PBEsol run on Sc5Ge4 (space group Pnma) finished: ρ_a(300 K) = 160 μΩ-cm, 300 K resistivity in the b direction = 370 μΩ-cm, electrical resistivity along the c axis at 300 K = 100 μΩ-cm
PBEsol run on CrCoGe (space group P6₃/mmc, no. 194) finished: ρ_a(300 K) = 44 μΩ-cm, electrical resistivity along the c axis at 300 K = 58 μΩ-cm
r2SCAN run on BaSrGa₂Si₂ (space group P3̄m1, no. 164) finished: ρ_a(300 K) = 94 μΩ-cm, electrical resistivity along the c axis at 300 K = 360 μΩ-cm
r2SCAN run on Ho2Ni2Pb (space group Cmmm) finished: ρ_a(300 K) = 19 μΩ-cm, 300 K resistivity in the b direction = 66 μΩ-cm, electrical resistivity along the c axis at 300 K = 17 μΩ-cm
r2SCAN run on zirconium silicon sulfide (ZrSiS) (space group P4/nmm, no. 129) finished: ρ_a(300 K) = 14 μΩ-cm, electrical resistivity along the c axis at 300 K = 100 μΩ-cm [measured: resistivity = 15 μΩ cm (tetragonal layered, single crystal, in the basal plane, 300 K, electrical transport)]
r2SCAN run on Mg₄IrCu (space group I422, no. 97) finished: ρ_a(300 K) = 20 μΩ-cm, electrical resistivity along the c axis at 300 K = 18 μΩ-cm
r2SCAN run on orthorhombic BaNi₂P₄ finished: ρ_a(300 K) = 31 μΩ-cm, 300 K resistivity in the b direction = 16 μΩ-cm, electrical resistivity along the c axis at 300 K = 24 μΩ-cm
PBEsol + spin-orbit coupling run on SrNiSn₃ (space group I4mm, no. 107) finished: ρ_a(300 K) = 19 μΩ-cm, electrical resistivity along the c axis at 300 K = 26 μΩ-cm
r2SCAN run on Sc₃Si₅ (space group Fdd2, no. 43) finished: ρ_a(300 K) = 40 μΩ-cm, 300 K resistivity in the b direction = 28 μΩ-cm, electrical resistivity along the c axis at 300 K = 52 μΩ-cm
r2SCAN run on Mg₄RuIrGe₂ (space group P6̄m2, no. 187) finished: ρ_a(300 K) = 22 μΩ-cm, electrical resistivity along the c axis at 300 K = 97 μΩ-cm
r2SCAN run on Ti₃ZnO (space group Cmcm, no. 63) finished: ρ_a(300 K) = 23 μΩ-cm, 300 K resistivity in the b direction = 110 μΩ-cm, electrical resistivity along the c axis at 300 K = 73 μΩ-cm
r2SCAN run on DyPt4In4 (space group P63/mmc) finished: ρ_a(300 K) = 11 μΩ-cm, electrical resistivity along the c axis at 300 K = 45 μΩ-cm
r2SCAN run on SrRuB (space group P4/nmm, no. 129) finished: ρ_a(300 K) = 13 μΩ-cm, electrical resistivity along the c axis at 300 K = 160 μΩ-cm
r2SCAN run on YPtAs (space group P6₃/mmc, no. 194) finished: ρ_a(300 K) = 48 μΩ-cm, electrical resistivity along the c axis at 300 K = 38 μΩ-cm
r2SCAN run on YNi₄P₂ (space group P4₂/mnm, no. 136) finished: ρ_a(300 K) = 58 μΩ-cm, electrical resistivity along the c axis at 300 K = 37 μΩ-cm
r2SCAN run on Ag2Al5 (space group R-3m) finished: ρ_a(300 K) = 6.5 μΩ-cm, electrical resistivity along the c axis at 300 K = 8.6 μΩ-cm